Computed values

Compound, Symmetry, Functional, Bulk modulus K [GPa], experiment
BeZn₂Si₃As₆, Pna2₁, DFT (r2SCAN), 78, -
NiPSe, Pbca, DFT (r2SCAN), 116, -
CsSc6Sb2Te7, P-31m, r2SCAN+rVV10, 22, -
BiMg₂ScO₆, R3, DFT (PBEsol), 143, -
monoclinic GaTe, C2/m, r2SCAN+rVV10, 24, bulk modulus 30 GPa (lattice constants under pressure)
Li₂AgI₃, Cmc2₁, r2SCAN+rVV10, 20, -
Hf₃GeN, Cmcm, DFT (r2SCAN), 181, -
KNbN₂, P3₁21, DFT (r2SCAN), 78, -